With r2SCAN+rVV10, we obtain for C14H16O5 (space group P-1) a volume of 8.6 Å3/atom.
Calculations on LiPbVO₄ (lithium lead vanadium oxide) (space group P2₁/m) with r2SCAN+rVV10 yield a volume of 13.8 Å3/atom.
Calculations on La₂Rh₄ZnP₃ (lanthanum rhodium zinc phosphide) (space group P4̄m2) with r²SCAN yield a volume of 17.1 Å3/atom.
With r2SCAN+U, we obtain for Ca₄FeAl₅Si₆O₂₄(OH)₂ (space group Pm) a volume of 10.4 Å3/atom.
With r²SCAN, we obtain for Tl₂Cr₂SnS₆ (thallium chromium tin sulfide) (space group P3̄1m) a volume of 23.6 Å3/atom.
Calculations on Pb3(SeO3)2Cl2 (space group C2/c) with r²SCAN yield a volume of 19.0 Å3/atom.
Calculations on Rb₂TlSb (rubidium thallium antimonide) (space group P2₁/m) with r2SCAN+rVV10 yield a volume of 43.1 Å3/atom.
With r²SCAN, we obtain for Ca3Pd7B2 (space group R-3m) a volume of 16.6 Å3/atom.
Calculations on NaTlHg₂Cl₈ (sodium thallium mercury chloride) (space group P1̄) with r2SCAN+rVV10 yield a volume of 26.7 Å3/atom.
With r²SCAN, we obtain for Ca₃Ni₂Si₄ (calcium nickel silicide) (space group C2/m) a volume of 18.9 Å3/atom.
Calculations on ScMg4Rh5 (space group P4/mmm) with r²SCAN yield a volume of 15.1 Å3/atom.
With r2SCAN+rVV10, we obtain for ZrGeSe₃S (space group Cmc2₁) a volume of 24.0 Å3/atom.
With r²SCAN, we obtain for intermetallic LaPdPtIn (space group P6̄m2) a volume of 22.1 Å3/atom.
With r²SCAN, we obtain for intermetallic FeIrZn (space group Imm2) a volume of 13.5 Å3/atom.
Calculations on Na₂MnScSe₄ (sodium manganese scandium selenide) (space group P2/m) with r²SCAN yield a volume of 22.2 Å3/atom.
With r²SCAN, we obtain for Sc5HfRu6 (space group Immm) a volume of 16.4 Å3/atom.
Calculations on HfCo2SiC (space group Cmcm) with r²SCAN yield a volume of 11.8 Å3/atom.
With r2SCAN+rVV10, we obtain for C₂₀H₃₂O₂Si₄ (space group P1̄) a volume of 9.5 Å3/atom.
Calculations on MgIn(BO₃)₂ (space group R3̄) with r²SCAN yield a volume of 10.1 Å3/atom.
With r²SCAN, we obtain for Ti₄ZnC₂As (space group P6̄m2) a volume of 13.5 Å3/atom.
Calculations on Co₂VGe (cobalt vanadium germanide) (space group Fm3̄m) with r²SCAN yield a volume of 11.7 Å3/atom.
With r²SCAN, we obtain for Pd₃S₄ (palladium sulfide) (space group Fd3̄m) a volume of 18.1 Å3/atom.
With r²SCAN, we obtain for intermetallic CoPt₉Cu₂ (space group P4/mmm) a volume of 14.4 Å3/atom.
With r²SCAN, we obtain for intermetallic PuPdIn (space group P6₃/mmc) a volume of 21.1 Å3/atom.
Calculations on KSn₂(PO₄)₃ (space group R3̄c) with r²SCAN yield a volume of 13.9 Å3/atom. Experimentally, KSn2(PO4)3 (R-3) has a volume of 13.13 Å³/atom (296 K, diffraction).
With r²SCAN, we obtain for AgCo₅Se₈ (silver cobalt selenide) (space group Cm) a volume of 18.2 Å3/atom.
Calculations on L12 NbCo₃ (space group Pm3̄m) with r²SCAN yield a volume of 11.9 Å3/atom.
Calculations on Mg₂FeNbO₆ (magnesium iron niobium oxide) (space group R3) with r2SCAN+U yield a volume of 10.6 Å3/atom.
Calculations on Sr3PtAl3Ge2 (space group P-62m) with r²SCAN yield a volume of 22.9 Å3/atom.
Calculations on InSnO₂ (indium tin oxide) (space group R3̄m) with r²SCAN yield a volume of 15.8 Å3/atom.
Calculations on CaNiIrP₂ (calcium nickel iridium phosphide) (space group I4̄m2) with r²SCAN yield a volume of 15.1 Å3/atom.
Calculations on intermetallic ZrTi₂Al (space group P4/mmm) with r²SCAN yield a volume of 18.3 Å3/atom.